{"formula": "NaSr2O6Cl", "sg": "Fm-3m", "case": "neutral O monovacancy (V_O), 40 atoms per supercell, pure elements as reference", "xc": "PBEsol", "energy of formation [eV]": 1.38}
{"formula": "gallium monoarsenide", "sg": "P63/mmc", "xc": "PBE", "a-axis lattice constant [Å]": 3.764, "unit cell dimension c [Å]": 6.472, "mass density [g/cm³]": 6.048, "average distance from each atom to its closest neighbor [Å]": 2.709, "shortest interatomic distance d_min [Å]": 2.709, "experimental value": "GaAs (cubic, F-43m): density 5.31 g/cm³ (298 K)"}
{"formula": "iridium", "case": "neutral O interstitial (O_i), 27 atoms per supercell", "xc": "PBEsol", "maximum host-atom displacement [Å]": 0.234}
{"formula": "SiSn", "sg": "R3m", "xc": "PBEsol", "a-axis lattice constant [Å]": 4.236, "unit cell dimension c [Å]": 72.76}
{"formula": "InSbSe2Te", "case": "substitutional Sn impurity at the Sb site (Sn_Sb) in a sheet, 25% Sn doping", "xc": "HSEsol", "theoretical ε(lowest unoccupied) − ε(highest occupied) [eV]": 0.000}
{"formula": "hafnium trisulphide", "sg": "P21/m", "case": "two-dimensional (2D) nanosheet, 2-layer stack", "xc": "GLLB-SC", "theoretical lowest direct bandgap [eV]": 2.075, "experimental value": "HfS3 (monoclinic ZrSe3-type, P21/m): smallest direct gap 2.3 eV (nanostructure, UV-vis-NIR absorption)"}
{"formula": "MoPt2-type VNi2", "case": "(110) surface, 10.3 Å slab", "xc": "PBEsol", "density of electronic states g(E) within roughly 0.2 eV on either side of the Fermi level [states/eV per atom]": 0.986}
{"formula": "γ-YPS", "sg": "P21/c", "case": "(010) surface, 16.2 Å slab", "xc": "AM05", "theoretical lowest direct bandgap [eV]": 4.395}
{"formula": "Ir2PtNiSi4", "sg": "Pm", "xc": "PBEsol", "density of electronic states g(E) within roughly 0.4 eV on either side of the Fermi level [states/eV per atom]": 0.249}
{"formula": "Cd2SeTe", "sg": "P3m1", "case": "(11-20) surface, 11.1 Å slab", "xc": "HSE06@PBE", "VBM depth below vacuum [eV]": 5.88}
{"formula": "Zr5Al2C3", "sg": "R-3m", "case": "neutral C monovacancy (V_C) (site 2 of 2), 30 atoms per supercell", "xc": "PBEsol", "average outward breathing displacement of the defect's nearest neighbours [Å]": 0.064, "maximum host-atom displacement [Å]": 0.068}
{"formula": "2H-stannic sulfide", "sg": "P-3m1", "case": "substitutional Al impurity at the Sn site (Al_Sn), (0001)-oriented, in-plane biaxial strain of -1.6%, 1 of 18 sites doped", "xc": "PBE+rVV10L", "remark": "doubtful: it includes the strain energy of another functional's geometry", "substitutional energy [eV]": -0.39}
{"formula": "HfTiN2", "sg": "Pmmn", "case": "neutral Ti monovacancy (V_Ti), 32 atoms per supercell, pure elements as reference", "xc": "PET-OMat-S (machine-learned potential)", "energy of formation [eV]": 2.67}
{"formula": "CdI2-type stannic selenide", "xc": "PBE+D3(BJ)", "V/N [Å3/atom]": 25.6, "experimental value": "volume 25.74 Å³/atom (diffraction)"}
{"formula": "Hf3Ti3Cr2N8", "sg": "Immm", "xc": "PBEsol", "remark": "doubtful: a reported test of magnetic order or of stability may not show what is said of it", "magnetic moment per atom [μB/atom]": 0.30}
{"formula": "TiSn2S4Se2", "sg": "Cm", "xc": "LDA", "V/N [Å3/atom]": 21.5}
{"formula": "NaSn2As2", "sg": "R-3m", "xc": "PBE", "V/N [Å3/atom]": 26.7, "experimental value": "volume 25.55 Å³/atom (diffraction)"}
{"formula": "Hf2V2CN3", "sg": "C2/m", "case": "(010) surface, 7.7 Å film", "xc": "r²SCAN", "remark": "doubtful: it includes the strain energy of another functional's geometry", "specific surface energy [J/m2]": 2.82}
{"formula": "NiAs-type chromium monoantimonide", "case": "(11-20) surface, 5.9 Å slab", "xc": "PBEsol", "average distance from each atom to its closest neighbor [Å]": 2.659, "slab thickness between the outermost nuclei [Å]": 3.918, "shortest interatomic distance d_min [Å]": 2.656}
{"formula": "ScInAlN3", "sg": "P-3m1", "case": "Ti substituting for Sc, 1 in 8", "xc": "r²SCAN+rVV10", "remark": "doubtful: the moment doesn't fit the electron count, so bands are partly filled on this k-mesh", "net spin magnetisation per cell [Bohr magnetons]": 0.874, "highest spin moment of any atom [Bohr magnetons]": 0.464}
{"formula": "PbSn3O8", "sg": "Cmmm", "case": "(010) surface, 6.9 Å slab", "xc": "PBEsol0", "VBM depth below vacuum [eV]": 9.21}
{"formula": "zirconium dodecaboride", "sg": "Fm-3m", "case": "(001) surface, 11.1 Å slab", "xc": "r²SCAN", "density of electronic states g(E) within roughly 0.2 eV on either side of the Fermi level [states/eV per atom]": 0.152}
{"formula": "MoW3Ge4Si4", "sg": "I4mm", "xc": "r²SCAN+SOC", "theoretical band gap [eV]": 0.00}
{"formula": "Sc3In2N5", "sg": "C2/m", "case": "substitutional Sn impurity at the Sc site (Sn_Sc) (site 1 of 2), substitution level 1/9", "xc": "PBE", "substitutional energy [eV]": 5.45}
{"formula": "wurtzite InP", "sg": "P63mc", "case": "(10-10) surface, 10.7 Å film", "xc": "PBE", "electron affinity χ [eV]": 3.93, "experimental value": "InP (zincblende, F-43m): electron affinity 4.35 eV (300 K)"}
{"formula": "Mo4S4SeTe3", "sg": "P3m1", "case": "neutral Te vacancy (site 1 of 3), 36-atom cell", "xc": "LDA", "density of electronic states g(E) within roughly 0.4 eV on either side of the Fermi level [states/eV per atom]": 0.131}
{"formula": "rock-salt YN", "sg": "Fm-3m", "case": "(110) surface, 6.9 Å film", "xc": "LDA", "VBM depth below vacuum [eV]": 3.22}
{"formula": "gallium(III) antimonide", "case": "(110) surface, 4.3 Å slab", "xc": "HSE06@PBE", "VBM depth below vacuum [eV]": 5.09, "experimental value": "ionisation energy 4.76 eV (single crystal, (110) face, photoelectric threshold)"}
{"formula": "Nb2CuAl", "sg": "Pmmm", "case": "neutral H interstitial (H_i), 32 atoms per supercell", "xc": "AM05", "density of electronic states g(E) within roughly 0.4 eV on either side of the Fermi level [states/eV per atom]": 0.589}
{"formula": "SnSTe", "sg": "P3m1", "case": "two-dimensional (2D) nanosheet, 2-layer stack", "xc": "vdW-DF-cx", "vacuum work function [eV]": 5.53}
{"formula": "BaNi2P2", "sg": "I4/mmm", "case": "(101) surface, 7.5 Å slab", "xc": "WC", "density of electronic states g(E) within roughly 0.2 eV on either side of the Fermi level [states/eV per atom]": 0.767}
{"formula": "GaAl2Sb3", "sg": "P3m1", "case": "(11-20) surface, 6.6 Å film", "xc": "PBE", "electron affinity χ [eV]": 4.73}